How well do first-principles methods describe Li2Ce2Ge3 (Cmcm)?

### Volume
| source | value | notes |
|---|---|---|
| r2SCAN | 20.99 Å³/atom | calculated |
| expt. | 20.88 Å³/atom | 200 K, diffraction |